DFT-HSE06 gives Pb2SeSn2Te3 (space group R3m, #160) ((0001) biaxial strain, ε∥ = +1%, ε⊥ = 0) a calculated smallest direct gap of 0.741 eV, an energy relative to the unstrained cell of 1.863 meV/atom and a mean in-plane stress, positive in tension of 0.916 GPa.
DFT-PBEsol predicts that CuIr3 intermetallic (space group Cmmm, #65) has a density of states within about 0.4 eV of the Fermi level of 1.305 states/eV per atom, a shear modulus (Hill average) of 142.8 GPa, a Young's modulus (Hill average) of 373.7 GPa, a highest zone-centre vibration of the computed cell of 220.3 cm⁻¹, a Poisson's ratio (Hill average) of 0.308 and a longitudinal speed of sound in a polycrystal of 5.129 km/s.
WC gives Cd8S7O (space group P3m1) a mean electron mass of 0.10 electron masses.
PET-OMat-S+D3(BJ) (machine-learned potential) predicts that W2SnS3Se3 (space group Cm) has a lowest optical phonon at the zone centre (negative if imaginary) of 58.08 cm⁻¹.
PET-OMAD-S+D3(BJ) (machine-learned potential) gives SiBiTe3 (space group P-31m) a volume of 29.7 Å³ per atom.
DFT-HSE06 predicts that tungsten oxytetrabromide (space group P1, #1) has a calculated band gap of 1.83 eV.
DFT-r2SCAN predicts that AsBaBrSr (space group R3m, #160) has a calculated band gap of 1.83 eV.
WC predicts that iridium carbide (IrC) (space group P63/mmc, #194) has a calculated band gap of 0.00 eV.
SCAN gives In4N2PAs (space group Pm) a density of states within about 0.2 eV of the Fermi level of 0.136 states/eV per atom.
vdW-DF-C09 predicts that CsKPbF6 (space group P3m1) has a mean electron mass of 0.92 electron masses.
HSE06+D3(BJ) predicts that magnesium zinc chloride (MgZn2Cl6) (space group C2/m, #12) has a calculated band gap of 5.95 eV.
DFT-HSE06 gives Ge4MoNi2Si4W (space group C222, #21) (lattice fixed to that of Ti2MoWGe4Si4) a density of states within about 0.4 eV of the Fermi level of 0.487 states/eV per atom.
HSE06+D3 predicts that gallium monochloride (space group C2/m, #12) ([100], [010] shear strain component = +2.4%) has a lowest optical phonon at the zone centre (negative if imaginary) of 70.83 cm⁻¹.
PET-OMAD-S (machine-learned potential) gives NbW2Mo5 intermetallic (space group I4/mmm, #139) a shear modulus (Hill average) of 95.46 GPa, a Young's modulus (Hill average) of 254.7 GPa, an elastic constant C11 of 419.1 GPa, an elastic constant C12 of 174.2 GPa, an elastic constant C13 of 174.6 GPa and an elastic constant C33 of 420.4 GPa.
vdW-DF gives CScSeY (space group P-3m1, #164) a volume of 19.1 Å³ per atom.
DFT-r2SCAN predicts that Bi2PSbY4 (space group P2/m, #10) has a mean distance from Y to its 6 nearest neighbours of 3.069 Å.
DFT (LDA) gives calcium yttrium tin oxide (CaY2SnO) (space group P4/mmm, #123) an energy of formation of -1.74 eV per atom.
DFT-r2SCAN predicts that Cu2GeHgSSeTe2 (space group Cm, #8) has a lowest optical phonon at the zone centre (negative if imaginary) of 25.42 cm⁻¹.
DFT-PBEsol gives Mg6SeTe5 (space group R3, #146) a volume of 32.0 Å³ per atom.
MS-PBEl gives AgAuCs2S4Ti (space group C222, #21) (under an applied pressure of 1.5 GPa) a volume of 27.4 Å³ per atom.
DFT-PBEsol gives Ag2HgSiS2Se2 (space group Fmm2) (remark: doubtful: the gap is so narrow that the bands may be crossed or inverted) a calculated smallest direct gap of 0.266 eV.
DFT-r2SCAN predicts that Zr3In (space group P63/mmc) (on the lattice of Ti3In) has a mean distance to the nearest neighbour of 2.909 Å and a mean distance from the Zr site to its 12 nearest neighbours of 2.943 Å.
r2SCAN+D3(BJ)-ATM gives phenacite-type germanium nitride (under an applied pressure of 10 GPa) a lowest optical phonon at the zone centre (negative if imaginary) of 110.4 cm⁻¹, a mean electronic relative permittivity of 4.611, a long-wavelength refractive index (mean over directions) of 2.147 and a birefringence (extraordinary less ordinary index) of 0.034. Experiment gives Ge3N4 (Fd-3m) at ambient pressure a refractive index of 2.4 (Brillouin scattering combined with laser ultrasonics).
GW (G0W0@r2SCAN) predicts that zirconium ruthenium silicide (ZrRu2Si) (space group Fm-3m, #225) (-2% strain applied along the [001] axis) has a calculated smallest direct gap of 0.756 eV.
r2SCAN+rVV10 predicts that Fe2HfMn2Si4Zr (space group C222, #21) has a density of states within about 0.4 eV of the Fermi level of 0.421 states/eV per atom, a spin polarisation near the Fermi level of 16.89 % and a largest spin moment on one atom of 2.780 μB.
DFT-r2SCAN gives gallium phosphide (GaP2) (space group Pa-3, #205) (lattice fixed to that of SiP2) a resistivity at 300 K of 15.4 μΩ cm.
PET-MAD-S 1.6 (machine-learned potential) predicts that high-pressure clinoenstatite (MgSiO3) (space group C2/c) (at 2 GPa) (remark: without LO-TO splitting) has a top optical phonon of 1054 cm⁻¹. In experiments on MgSiO3 (R-3) at ambient pressure, the highest zone-centre phonon is 802 cm⁻¹ (powder, 293 K, Raman spectroscopy).
r2SCAN+D3(BJ) gives TiPt2S3Se3 (space group P3m1) (-4.5% biaxial strain in the (0001) plane, other dimensions held) a mean distance to the nearest neighbour of 2.410 Å, a shortest distance from S to its first shell of neighbours of 2.363 Å and a longest distance from S to its first shell of neighbours of 2.393 Å.
DFT-HSE06 predicts that Zr3Ti3Ge2As (space group P-62m) (+2% biaxial strain in the (0001) plane, other dimensions held) has a density of states within about 0.2 eV of the Fermi level of 0.276 states/eV per atom, an energy relative to the unstrained cell of 14.89 meV/atom and a mean in-plane stress, positive in tension of 6.314 GPa.
DFT-HSE06 predicts that gadolinium rubidium thallium sulfide (Gd3Rb2TlS6) (space group C2/m, #12) has a calculated band gap of 2.90 eV.
DFT-r2SCAN predicts that silver plumbite (space group C2/c, #15) ((010) biaxial strain, ε∥ = +2.4%, ε⊥ = 0) has a static permittivity of 12.7.
DFT-PBEsol predicts that MnPd2Pb intermetallic (space group Fm-3m, #225) has a net moment of 1.04 μB per atom.